First-principles data

At the r²SCAN+SOC level, a Pt(110) slab [I4/mmm] (11.9 Å film) shows a work function of 5.61 eV. When Pt (Fm-3m) is measured, the work function is 5.4 eV ((110) face).